DFT results

Hf3O in R-3c, (10-10) surface / r²SCAN / E_vac − E_F 3.20 eV
Mn3 O6 W1 in R-3 / r²SCAN+U+rVV10 (remark: the magnetic order is undecided) / largest site-resolved magnetic moment 4.13 μB / saturation magnetization 0.00 T / magnetic energy difference ΔE = E_other − E_FM (lowest-energy other order) -15 meV per magnetic atom [observed: Mn3 O6 W1 (Ni3TeO6-type, R3): ordered moment = 4.2 μB (for Mn, 5 K, neutron powder diffraction)]